## Ag3Cl2F in I4/mmm
r²SCAN results
remark: has imaginary modes; without LO-TO splitting
highest zone-center phonon: 287 cm⁻¹

## TeOF2 in P21
r²SCAN results
remark: without LO-TO splitting
highest zone-center phonon: 807 cm⁻¹

## BaFe2O4 in P6322
r2SCAN+U results
remark: has imaginary modes; without LO-TO splitting
highest zone-center phonon: 844 cm⁻¹

## TbMnO3 in Pnma
r2SCAN+U results
remark: without LO-TO splitting
highest zone-center phonon: 624 cm⁻¹
observed: highest zone-centre phonon = 612.2 cm⁻¹ (powder, polarized micro-Raman at room temperature)